DFT results

## alpha-lithium oxide
vdW-DF3-opt2 results
incompressibility: 84 GPa
measured: bulk modulus = 82 GPa (300 K, from elastic constants by inelastic neutron scattering)

## Ag5IO6 (R-3c)
r²SCANh results
atomic volume: 13.6 Å^3/atom
measured: volume = 13.63 Å³/atom (diffraction)

## AuHf₂ (I4/mmm)
revTPSS results
a-axis length: 3.210 Å
c: 11.560 Å
measured: a = 3.231, c = 11.606 Å (C11b)

## filled skutterudite Fe₄LaSb₁₂
r²SCANh results
E_f: -0.08 eV atom⁻¹

## sulvanite VCu₃S₄, on the r2SCAN structure
r²SCAN0 results
computed band gap: 2.89 eV
measured: band gap = 1.3 eV (infrared absorption edge)

## MoSi2-type Al₂Os
r2SCAN meta-GGA results
E_f: -0.63 eV atom⁻¹

## theta-Al₁₃Fe₄
r2SCAN meta-GGA results
atomic volume: 14.1 Å^3/atom

## L12 In₃Tm
r²SCAN+D3 results
E_f: -0.50 eV atom⁻¹

## CaB₃O₃(OH)₅·4H₂O (P2₁/c)
LAK results
a-axis length: 8.288 Å
unit cell dimension b: 12.089 Å
c: 10.560 Å
angle between the a and c axes: 114.16 deg

## calomel (mercurous chloride), on the r2SCAN+rVV10 structure
DD-RSH-CAM with spin-orbit coupling results
computed band gap: 4.01 eV
measured: band gap = 3.5 eV

## chalcopyrite silver gallium sulfide
PBE+D3 results
E_f: -0.52 eV atom⁻¹
measured: formation enthalpy = -302.8 kJ/mol (298 K, EMF)

## CrB-type scandium monosilicide
HSE06 hybrid DFT results
atomic volume: 18.0 Å^3/atom

## huebnerite manganese tungstate
r²SCAN+U, Reuss's bound at 300 K results
incompressibility: 132 GPa
measured: bulk modulus = 131 GPa (single crystal, high-pressure single-crystal diffraction of Macavei and Schulz)

## orthorhombic iodine
HSE06, corrected for spin-orbit coupling results
computed band gap: 1.82 eV
measured: band gap = 1.3 eV

## monoclinic zirconia
r²SCAN+rVV10 results
C33: 220 GPa
C44: 92.2 GPa
C66: 135 GPa

## SrIn2O4 (Pnma), on the r2SCAN structure
QSGW with the vertex results
computed band gap: 4.85 eV
measured: band gap = 3.6 eV (tunnel structure)